Calculated properties

Task: estimate the PBE+D3(BJ) result for the (001) surface of stranskiite (CuZn₂As₂O₈) (6.3-Å-thick slab).
Answer: EA 5.67 eV

Q: What does PBE give for Na6SbPS8 [P-4]?
A: The calculated density is 2.466 g/cc, the average nearest-neighbor distance ⟨dNN⟩ is 2.480 Å, the unit cell dimension a is 7.124 Å, the unit-cell edge length c is 7.259 Å, the average distance from P to its 4 nearest neighbors is 2.073 Å and the average distance from Sb to its 4 nearest neighbors is 2.359 Å.

Task: estimate the PBE+D3(BJ) result for Ta2SeS3 [P3m1].
Answer: heat of formation -1.06 eV per atom

Q: What does PBE give for a neutral N vacancy (next to 3 Hf and 3 Zr) in HfZr2CN2 [P3m1] (24-atom cell)?
A: The mean density of states in a window of roughly ±0.4 eV centred on EF is 0.301 states/eV per atom.

Task: estimate the PBE result for monoclinic WTiNbVO₈ [Pm] (remark: doubtful: it includes the strain energy of another functional's geometry).
Answer: heat of formation -2.44 eV per atom

Q: What does PBE+D3(BJ) give for the point defect Ga_Pb in cubic PbGeO₃ [Pm3̄m] (25% Ga substitution)?
A: The calculated highest occupied to lowest unoccupied eigenvalue gap is 0.000 eV.

Task: estimate the PBE+D3(BJ) result for antifluorite Li₂Se.
Answer: cell volume per atom 16.9 Å³/atom
As measured, it has a volume of 18.05 Å³/atom (diffraction).

Task: estimate the PBEsol result for Fe substituting for Ge in rutile GeO2 [P42/mnm] (1 in 8).
Answer: energy of substitution 1.80 eV

Task: estimate the r²SCAN result for monoclinic YSc₂AlN₄ [P2/m].
Answer: unit cell dimension a 5.542 Å, lattice parameter b 3.198 Å and unit-cell edge length c 5.574 Å

Q: What does rSCAN give for a neutral Fe vacancy in Fe2O3 [R-3c] (40-atom cell, O-rich) (remark: doubtful: it includes the strain energy of another functional's geometry)?
A: The energy of formation is -0.46 eV.

Q: What does SCAN give for a neutral Mg vacancy in MgH2MoO5 [P-1] (36-atom cell)?
A: The calculated widest band gap in the vicinity of the Fermi level is 3.794 eV and the calculated highest occupied to lowest unoccupied eigenvalue gap is 3.794 eV.

Q: What does PBEsol give for the point defect V_Si[0] (site 2 of 4) in monoclinic GeSi₂N₄ [Pm] (relative to the pure elements, supercell of 42 atoms)?
A: The energy of formation is 11.76 eV.

Task: estimate the LDA+U result for a sphalerite ZnSe(110) slab (12.2-Å-thick slab).
Answer: EA 4.39 eV
Measurements on the (110) surface of ZnSe (F-43m) find an electron affinity of 4.12 eV ((110) face, photoemission ionisation energy minus band gap).

Q: What does PBE+D4 give for an orthorhombic Na₂S(001) slab [Pnma] (8.3-Å-thick slab)?
A: The EA is 1.89 eV.

Q: What does rSCAN give for trigonal Ge₃Si₂C [P3m1]?
A: The mean density of states in a window of roughly ±0.4 eV centred on EF is 0.076 states/eV per atom.

Task: estimate the PBE result for the point defect V_Al[0] in tetragonal CuAlSiSe₄ [I4̄] (relative to the pure elements, supercell of 35 atoms).
Answer: energy of formation 3.57 eV